DFT results

[DFT (PBEsol)] CdBi2Te4, sheet: EA = 4.4 eV
[MACE-MPA-0 (machine-learned potential)] PbBeS2 (R3m): formation energy from the elements = -0.5 eV per atom
[DFT (LDA)] trigonal Mo₂WS₅Se (P3m1): conduction-band effective mass = 0.57 m₀
[AM05] GeSi7 (Pmm2), +3% shear strain between [100] and [010]: lowest optical phonon frequency at Γ (imaginary shown as negative) = 104.2 1/cm
[GFN1-xTB (tight binding)] fluorite TiO2 (Fm-3m): energy per atom referenced to the P6422 structure = 248.2 meV atom⁻¹
[DFT (PBE)] tetragonal BaSrNb₂O₆ (P4/mmm): average DOS within approximately ±0.2 eV of the Fermi level = 0.262 states/eV per atom, G_Hill = 88.25 GPa, Young's modulus (Voigt–Reuss–Hill average) = 226.0 GPa, Poisson's ratio (Hill) = 0.280, speed of sound (longitudinal, polycrystalline) = 6.860 km s⁻¹, aggregate shear-wave velocity VS = 3.790 km s⁻¹
[optB88-vdW] CsCl-type SiRu (Pm3̄m) (remark: without LO-TO splitting): highest-frequency Γ mode without LO–TO splitting = 196 1/cm
[PW91] orthorhombic Cs₂S₃ (Cmc2₁), +5.4% [010]/[001] shear strain: conduction-band effective mass = 0.67 m₀
[DFT (LDA)] GeSn3 (P2/m): incompressibility = 49 GPa
[B3PW91] monoclinic SnSSe (P2₁/m), +1.6% biaxial strain parallel to (100), zero out-of-plane strain: calculated smallest direct gap = 2.076 eV
[DFT (LDA)] orthorhombic Ag₅PS₄Cl₂ (Amm2), -1.6% equibiaxial strain in (010): V/N = 19 A^3/atom; vs observed: unstrained Ag5PS4Cl2 (Amm2): volume 21.53 Å³/atom (diffraction)
[vdW-DF-C09] monoclinic HfTaSi₂O₈ (C2/m): average DOS within approximately ±0.4 eV of the Fermi level = 0.087 states/eV per atom